Computed values

[GGA-PBEsol] cubic OsRb₂Br₆ in Fm3̄m, (111) surface, 11.9 Å thin film: average nearest-neighbor distance = 2.718 Å, slab thickness between the outermost nuclei = 8.844 Å, closest atom–atom distance = 2.475 Å
[EAM (force field)] tetragonal CuNiCoMo in I4̄m2: cell volume per atom = 12 Å³/atom
[GGA-PBE] orthorhombic Pd₂ZnMn in Pmmm: net magnetization = 1.1 Bohr magnetons per atom
[EAM (force field)] monoclinic Mo₄W₃ in C2/m, (001) surface, 15.7 Å thin film: surface energy σ = 2.6 J/m^2
[GGA-PBE] rhombohedral CdPbTe₂ in R3̄m, (112̄0) surface, 4.4 Å thin film: electron affinity = 3.8 eV
[r2SCANh] zinc blende Si₀.₅Ge₀.₅, (110) surface, slab thickness 5.9 Å, H-passivated: calculated band gap Eg = 2.3 eV; vs measured: Si0.5Ge0.5 (alloy, amorphous): optical gap = 1.43 eV (film, hydrogenated a-Si,Ge:H, about 50 at.% Ge, magnetron sputtered, Tauc plot)
[GGA-PBEsol] rhombohedral NiFeSi₄ in R3̄m (remark: doubtful: it includes the strain energy of another functional's geometry): heat of formation = -0.5 eV/atom
[PET-OMat-S (machine-learned potential)] orthorhombic AlGa₅Ru₆ in Pmmm: G_Hill = 84.71 GPa, Young's modulus (Voigt–Reuss–Hill average) = 222.0 GPa
[GGA-PBEsol] monoclinic Ni₂PtIrCo₄Si₈ in Cm: D(E) averaged from about 0.4 eV below to about 0.4 eV above EF = 0.315 states/eV per atom, Co₂PtNiSi₄–Co₂IrNiSi₄ mixing energy (Pm endmembers as reference) = -0.374 meV/atom
[WC] trigonal ordered Ga₀.₅In₀.₅Sb in P3m1: D(E) averaged from about 0.4 eV below to about 0.4 eV above EF = 0.057 states/eV per atom
[GGA-PBEsol] monoclinic ordered SnS₁.₂₅Se₀.₇₅ in Cm: lattice parameter a = 12.84 Å, b = 7.423 Å, cell length c = 7.475 Å
[HSEsol] trigonal ordered Cd₀.₂₅Zn₀.₇₅O in P3m1, neutral Vac_Zn center (site 1 of 3), 32-atom supercell: calculated largest gap near EF = 1.064 eV, calculated gap between the highest occupied and lowest unoccupied levels = 0.217 eV, total magnetic moment per cell = 2 μB, maximum local spin moment = 0.416 μB; vs measured: Cd0.25Zn0.75O (alloy, P63mc): band gap = 2.46 eV (film, near-band-edge luminescence)